pyrite cobalt disulfide
functional: rVV10
magnetic moment per atom: 0.33 Bohr magnetons per atom
measured: saturation moment per atom 0.3033 μB (pyrite, single crystal, magnetometry)

413 MAX phase AlTi₄N₃
functional: vdW-DF3-opt2
C33: 377 GPa
C44: 165 GPa
C66: 157 GPa

1T-zirconium diselenide
functional: optB88-vdW
calculated energy band gap: 0.29 eV
measured: band gap 1.2 eV

wurtzite magnesium telluride
functional: PBE+D3
V/N: 33.0 Å3/atom
measured: volume 33.00 Å³/atom (diffraction)

face-centered cubic aluminum
functional: PBE+D3
shear modulus (isotropic average): 38.1 GPa
polycrystalline Young's modulus E: 99.9 GPa
Poisson coefficient ν in the isotropic approximation: 0.311
C11: 132 GPa
C12: 66.6 GPa
C13: 66.6 GPa
measured: shear modulus 25 GPa, Young's modulus 69 GPa (wire), Poisson's ratio 0.34 (face-centered cubic), C11 108 GPa (fcc, single crystal, 298 K), C12 61 GPa (single crystal, 300 K)

orthorhombic Dy4 Ga1 S9 Sb1 (space group Aea2), using the r²SCAN-relaxed structure
functional: r2SCAN with independent particles and HSE06's gap, where absorption reaches 1 per μm
remark: 4f levels left out
calculated optical bandgap (Eg^opt): 3.20 eV
measured: band gap 2.58 eV (orthorhombic)

orthorhombic potassium gallium tin selenide KGaSnSe₄ (space group I222), structure relaxed with r2SCAN+rVV10
functional: r2SCANh
calculated energy band gap: 2.61 eV
measured: KGaSnSe4 (γ, cubic, Pa-3): band gap 2.1 eV

cubic silicon pyrophosphate (space group Pa3̄)
functional: revTPSS
remark: without LO-TO splitting
highest Γ-point phonon frequency: 1332 cm-1
measured: highest zone-centre phonon 1234 cm⁻¹ (cubic, polycrystal, Ag mode, Raman spectroscopy)